Compound  Symmetry  System  Functional  Remark  Result  experimental value
Ga3AlTeSe3  P3m1  at 1 GPa  r2SCAN+D3(BJ)  -  directional harmonic mean hole mass ⟨1/m<sub>h</sub>*⟩⁻¹ 0.308 mₑ  -
ScBi  R-3m  on the lattice of AmBi  PBEsol+SOC  -  average DOS within approximately ±0.4 eV of the Fermi level 0.344 states/eV per atom  -
PtPdPb4  P4/mmm  -  SCAN  doubtful: it includes the strain energy of another functional's geometry  formation enthalpy -0.20 eV/atom  -
lithium cyanamide  I4/mmm  -  DFT (LDA)  -  mean atomic volume 11.0 Å3/atom  volume 11.78 Å³/atom (diffraction)
rock-salt InP  Fm-3m  -  DFT (r2SCAN)  -  B<sub>0</sub> 85 GPa  bulk modulus 130 GPa (6-coordinate, high-pressure phase)
Mg<sub>2</sub>TeO<sub>5</sub>  C2/c  -  MS2  -  theoretical minimum vertical band gap 3.196 eV  -
cobalt metagermanate  Cmcm  -  CHGNet 0.3.0 (machine-learned potential)  not the ground state  mean atomic volume 9.8 Å3/atom  CoGeO3 (C2/c): volume 11.11 Å³/atom (diffraction)
Ba4SbTe2I  F222  -  DFT-PBEsol  doubtful: it relaxed to a cell whose proportions differ from the given one's by over 8%  E − E(I4/mmm ordering) 16.53 meV/atom  -